Calculated properties

DFT (PBEsol) run on hexagonal Os2Zr in P6_3/mmc, tungsten atom occupying a zirconium lattice site (W_Zr), sublattice concentration 1/12 finished: density of states N(E) averaged over approximately E_F ± 0.4 eV = 0.874 states/eV per atom
PBE+D3(BJ) run on B3 AlP (110), 11.7 Å thick finished: surface energy σ = 1.16 J m-2
EAM (force field) run on hexagonal FeNi2Pt (11-20) in P-6m2, 7.9 Å thick finished: surface energy σ = 2.23 J m-2
DFT (PBE) run on hexagonal NiTe (11-20), 4.0 Å thick (remark: doubtful: it includes the strain energy of another functional's geometry) finished: surface energy σ = 0.28 J m-2
DFT (PBEsol) run on InAl3N4 in Cm, (010) surface, 8.0 Å film finished: surface energy σ = 1.94 J m-2
SevenNet-l3i5 (machine-learned potential) run on CoCu in P-6m2 finished: volume = 11.4 Å3/atom
PBE0 run on c-Si finished: theoretical band-gap energy = 1.91 eV; vs expt.: band gap = 1.1 eV (diamond cubic)
r²SCAN+rVV10 run on monoclinic Mn2O7V2 in C2/m (remark: doubtful: it includes the strain energy of another functional's geometry) finished: formation energy per atom = -2.45 eV atom⁻¹
DFT (PBEsol) run on orthorhombic Si4TiV (110) in F222, 8.1 Å thick finished: electron work function = 4.19 eV
HSE06 hybrid DFT run on chalcopyrite CuGaSe2 finished: theoretical band-gap energy = 1.31 eV; vs expt.: band gap = 1.7 eV (experimental value quoted from Samanta)
DFT (PBE) run on NaI in Fm-3m, (110) surface, 11.3 Å film finished: electron affinity χ = 2.47 eV; vs expt.: NaI (Fm-3m): electron affinity = 1.5 eV
r2SCAN meta-GGA run on Mo2TaNbO8 in Cmm2 finished: density of states N(E) averaged over approximately E_F ± 0.4 eV = 0.375 states/eV per atom
RPBE run on α-cristobalite SiO2 in P41212, (001) surface, 10.7 Å film finished: electron affinity χ = 4.35 eV; vs expt.: SiO2 (amorphous): electron affinity = 0.9 eV (298 K)
DFT-LDA run on CaCu5-type Ni5Y finished: density of states N(E) averaged over approximately E_F ± 0.4 eV = 1.050 states/eV per atom, spin polarization ratio near the Fermi energy = -28.07 %, maximum site-projected spin moment = 0.329 Bohr magnetons
DFT (PBE) run on TiTaSi4 in F222, (110) surface, 6.2 Å film finished: density of states N(E) averaged over approximately E_F ± 0.2 eV = 0.641 states/eV per atom
DFT-LDA run on orthorhombic MoSi6W2 in C222 finished: formation energy per atom = -0.44 eV atom⁻¹